Computed values

Task: estimate the DFT-LDA result for tetragonal PbTiO3 (P4mm) (-1% biaxial strain in the (110) plane) (remark: doubtful: it relaxed to a cell whose proportions differ from the given one's by over 8%).
Answer: strain energy per atom 1.896 meV per atom and direction-averaged in-plane stress σ<sub>ip</sub> (positive for tension) -2.419 GPa

Task: estimate the hybrid DFT (HSE06) result for titanium chromium nitride (TiCr<sub>3</sub>N<sub>4</sub>) (Pm-3m, No. 221) (remark: not the ground state).
Answer: calculated energy gap 0.0 eV

Q: What does DFT (r2SCAN) give for the Ba-Ca-Ga-Sn compound Ba<sub>2</sub>Ca<sub>2</sub>GaSn (P-1, No. 2)?
A: The mass per unit volume is 3.964 g/cm3, the mean distance to the closest neighbouring atom is 3.280 angstrom, the unit-cell parameter a is 7.797 angstrom, the unit-cell parameter b is 7.964 angstrom, the unit-cell parameter c is 8.823 angstrom and the mean Ga–neighbor distance (11 nearest neighbors) is 3.471 angstrom.

Q: What does DFT (r2SCAN) give for MgSe (P42/mnm) (+1.12% shear strain between [001] and [110]) (remark: without LO-TO splitting)?
A: The highest optical phonon frequency at Γ is 316 cm^-1.

Task: estimate the hybrid DFT (HSE06) result for ZrTaNb2 (Fm-3m).
Answer: V/N 19 Å³/atom

Task: estimate the OFR2 result for the Hf-Ti-Mo compound HfTiMo<sub>2</sub> (P4/mmm, No. 123).
Answer: V/N 17 Å³/atom

In the lab, MnO (antiferromagnetic, rhombohedrally distorted rocksalt, Fm-3m) shows a highest zone-centre phonon of 292 cm⁻¹ (single crystal, 5 K, far-infrared reflectivity).
Q: What does hybrid DFT (HSE06) give for manganese oxide (MnO) (P4<sub>2</sub>/mmc, No. 131) (remark: not the ground state; doubtful; without LO-TO splitting)?
A: The highest optical phonon frequency at Γ is 594 cm^-1.

Task: estimate the hybrid DFT (HSE06) result for C3 N1 Sc5 (P6<sub>3</sub>mc, No. 186).
Answer: V/N 16 Å³/atom

Task: estimate the DFT (PBEsol) result for Cd3 S2 Se4 Zn3 (P3m1, No. 156) (+1.6% uniaxial strain along [1-100], other dimensions held).
Answer: lowest q = 0 optical phonon frequency ν<sub>opt</sub> (minus sign if imaginary) 25.03 cm^-1

Task: estimate the optB88-vdW result for indium aluminum gallium nitride (In<sub>2</sub>AlGa<sub>3</sub>N<sub>6</sub>) (P1, No. 1).
Answer: calculated lowest direct bandgap 1.160 eV

Task: estimate the DFT (PBEsol) result for Ge3C (P-3m1).
Answer: formation energy per atom 0.5 eV atom⁻¹

Task: estimate the MACE-MPA-0 (machine-learned potential) result for Nb2GaC MAX phase (P63/mmc) (-1.5% biaxial strain in the (0001) plane).
Answer: lowest q = 0 optical phonon frequency ν<sub>opt</sub> (minus sign if imaginary) 76.32 cm^-1

Q: What does DFT (PBEsol) give for scandium zirconium tin nitride (ScZrSnN) (P-6m2, No. 187) (on the lattice of ScTiSnN)?
A: The intrinsic resistivity at 300 K is 16 uOhm cm.

Q: What does DFT-LDA give for cubic Laves phase ZrCo<sub>2</sub> (-1.6% uniaxial strain along [001])?
A: The mean density of states in a window of roughly ±0.2 eV centred on E<sub>F</sub> is 1.167 states/eV per atom, the strain energy per atom is 2.261 meV per atom and the uniaxial tensile stress (negative in compression) is -3.509 GPa.

Q: What does rigid-ion Morse (force field) give for rock-salt SrO (Fm-3m, No. 225) (+1.5% uniaxial strain along [001])?
A: The strain energy per atom is 1.821 meV per atom and the uniaxial tensile stress (negative in compression) is 2.216 GPa.

Q: What does LDA (VWN) give for OsCuAl (P4/nmm)?
A: The mean density of states in a window of roughly ±0.2 eV centred on E<sub>F</sub> is 0.514 states/eV per atom.

Q: What does GLLB-SC give for rhombohedral BaHf₂O₆Sr (R3) (sheared by +1.5% between the [0001] and [11-20] axes)?
A: The calculated lowest direct bandgap is 8.164 eV.

Task: estimate the hybrid DFT (HSE06) result for Ba₂O₆RuSc (Fm-3m, No. 225) (remark: not the ground state; without LO-TO splitting).
Answer: highest optical phonon frequency at Γ 781 cm^-1

Task: estimate the DFT (PBEsol) result for copper aluminum germanide (Cu<sub>6</sub>AlGe) (P-6m2, No. 187).
Answer: calculated energy gap 0.0 eV

Q: What does TPSS give for strontium iron oxide (SrFe<sub>2</sub>O<sub>6</sub>) (P-31m, No. 162) (on the lattice of SrRu2O6)?
A: The net spin moment is 0.7 μB/atom.

Task: estimate the PBEsol+DMFT result for V3Ta2WC6 (P4mm).
Answer: largest persistent d-electron local moment in the paramagnet 0.214 Bohr magnetons, maximum short-time (τ = 0) d-shell moment 1.784 Bohr magnetons and mass enhancement m*/m 1.193

Q: What does vdW-DF-cx give for titanium tungsten molybdenum silicide (TiWMoSi<sub>6</sub>) (Fmm2, No. 42)?
A: The mean density of states in a window of roughly ±0.2 eV centred on E<sub>F</sub> is 0.321 states/eV per atom.

Q: What does hybrid DFT (HSE06) give for the Hf-Mo compound HfMo<sub>4</sub> (R-3m, No. 166)?
A: The elastic stiffness constant C<sub>33</sub> is 320.9 GPa, the elastic stiffness constant C<sub>44</sub> is 127.5 GPa, the VRH Poisson's ratio is 0.317, the longitudinal wave speed c<sub>L</sub> in a polycrystal is 5.682 km s⁻¹, the polycrystalline transverse sound velocity is 2.941 km s⁻¹ and the Debye temperature (elastic) is 386.3 K.

Q: What does hybrid DFT (HSE06) give for the Ti-Mg compound TiMg (P4/nmm, No. 129)?
A: The lowest q = 0 optical phonon frequency ν<sub>opt</sub> (minus sign if imaginary) is 129.9 cm^-1.